Computed values

r²SCAN run on LaDyTi2O5S2 [Cmmm, no. 65] (remark: without LO-TO splitting) finished: ω_max(Γ) = 882 1/cm
r2SCAN+rVV10 run on MgIn3AsSe4 [R3m, no. 160] (remark: without LO-TO splitting) finished: ω_max(Γ) = 310 1/cm
r2SCAN+rVV10 run on InSb3S6 [C2/m, no. 12] (remark: without LO-TO splitting) finished: ω_max(Γ) = 287 1/cm
HSEsol run on BaIn4Se7 [Pc, no. 7] (remark: without LO-TO splitting) finished: ω_max(Γ) = 251 1/cm
r²SCAN run on La6O8(O2) [P-31m, no. 162] (remark: without LO-TO splitting) finished: ω_max(Γ) = 981 1/cm
r2SCAN+rVV10 run on InGeP [Pmn21] (remark: without LO-TO splitting) finished: ω_max(Γ) = 363 1/cm
r2SCAN+rVV10 run on Bi2GeTe4 [R-3m, no. 166] (remark: without LO-TO splitting) finished: ω_max(Γ) = 153 1/cm [experimental value: highest zone-centre phonon = 159.8 cm⁻¹ (single crystal, 4 K, Raman scattering)]
HSE run on CaZnTaN3 [Cc, no. 9] (remark: without LO-TO splitting) finished: ω_max(Γ) = 886 1/cm
r²SCAN run on Tl2BiInSe4 [R-3m, no. 166] (remark: without LO-TO splitting) finished: ω_max(Γ) = 184 1/cm
r2SCANh run on CdGaAlSiAs4 [P-42_1m, no. 113] (remark: without LO-TO splitting) finished: ω_max(Γ) = 412 1/cm
HSE run on Na2Mo2O7 [C2/m] (remark: without LO-TO splitting) finished: ω_max(Γ) = 1002 1/cm
r2SCANh run on Ti7SiO16 [R32, no. 155] (remark: without LO-TO splitting) finished: ω_max(Γ) = 803 1/cm